- MoInO4 in P21/c, (001) surface, 3.6 Å film: HSE06 calculated electronic band gap 2.23 eV
- WRu2Si, (110) film, about 8 Å thick (on the ordered crystal's own axes), with Co for the outermost Ru: HISS calculated electronic band gap 0.00 eV
- B19 TiPd: TASK calculated electronic band gap 0.00 eV
- Pt5Ni4Cu in P4/mmm: PBEsol calculated electronic band gap 0.00 eV
- VCo2Si3 in R3m, (11-20) surface, 5.6 Å film: r²SCAN calculated electronic band gap 0.00 eV
- Ag3Cu, (0001) film, about 9 Å thick, with Au for the outermost Ag: HSE06 calculated electronic band gap 0.00 eV
- Ga5P2Sb3 in Imm2, (100) surface, 8.3 Å film: HSEsol calculated electronic band gap 1.41 eV [experiment: GaP0.40Sb0.60 (alloy, zinc blende, F-43m): band gap = 1.04 eV (film, 300 K, spectroscopic ellipsometry)]
- Nb5Al3, (101) slab, with a thickness of about 11 Å: HSE06 calculated electronic band gap 0.00 eV
- monoclinic Ge2Si5C in Cm, (010) slab, film thickness 7.3 Å: HSE06 calculated electronic band gap 0.86 eV
- hexagonal Ti4InSnC2 in P-6m2, (11-20) slab, film thickness 7.8 Å: HSE06 calculated electronic band gap 0.00 eV
- HfCoAl in P-62m: r²SCAN calculated electronic band gap 0.00 eV
- Pt3Au2, (0001) film, about 12 Å thick ({111} on the underlying cubic axes), with Cu for the outermost Pt: PBEsol+SOC calculated electronic band gap 0.00 eV
- MgSnO3 in R3c, (11-20) surface, 7.9 Å film: r²SCAN calculated electronic band gap 1.69 eV [experiment: MgSnO3 (phase not stated): optical gap = 3.38 eV (film, direct allowed, spray-deposited from 1:1 Mg:Sn solution, annealed at 500 C, Tauc plot)]
- K4AsP3H4 in P1: HSE06 calculated electronic band gap 2.63 eV
- orthorhombic La2TaN3O in Immm, (100) slab, film thickness 9.9 Å: HISS calculated electronic band gap 2.13 eV
- MnHgSe2 in R-3m: PBEsol calculated electronic band gap 0.00 eV
- cubic KNa2GaH6 in Fm-3m: HSE12s calculated electronic band gap 2.25 eV
- tetragonal Mg3PtAu2 in P4/mmm: HSE12s calculated electronic band gap 0.00 eV
- cubic HfRhNiSn in F-43m, (110) slab, film thickness 6.7 Å: OFR2 calculated electronic band gap 0.00 eV
- tetragonal NiZrP2 in P4/nmm: r²SCAN calculated electronic band gap 0.00 eV
- tetragonal TiTa2Ru4Al in P4/mmm: PBEsol calculated electronic band gap 0.00 eV
- triclinic SbPS in P1: evGW@r2SCAN calculated electronic band gap 1.94 eV
- orthorhombic ThCrS3 in Pnma, (001) slab, film thickness 5.8 Å: HISS (remark: not the ground state; doubtful) calculated electronic band gap 1.97 eV
- trigonal Sn2TiSe6 in P-31m: HSE06 calculated electronic band gap 0.00 eV
- trigonal Sn3SSe5 in P31m: r2SCAN+D3(BJ) calculated electronic band gap 1.05 eV [experiment: Sn3SSe5 (alloy, P-3m1): optical gap = 1.41 eV (300 K, piezoreflectance)]
- molybdenum phosphide, (110) slab, t ≈ 8 Å, outermost P atoms replaced with As: HSE06 calculated electronic band gap 0.00 eV
- orthorhombic iron antimonate in Cmmm: HSE06 calculated electronic band gap 2.40 eV
- tetragonal YbGa2Al2 in I4/mmm, (100) slab, film thickness 6.2 Å: HSE06 calculated electronic band gap 0.00 eV
- trigonal TiSiC2 in P3m1: HSE06 calculated electronic band gap 1.73 eV
- tetragonal Hf3RhCu2 in P4/mmm, (101) slab, film thickness 9.2 Å: r²SCAN calculated electronic band gap 0.00 eV
- monoclinic Ba4Au3 in C2/m: HISS calculated electronic band gap 0.00 eV
- monoclinic SnSSe in C2/c, 2D form, 3 layers thick: HISS calculated electronic band gap 2.07 eV [experiment: SnSSe (alloy, P-3m1): band gap = 1.59 eV (nanostructure, diffuse reflectance)]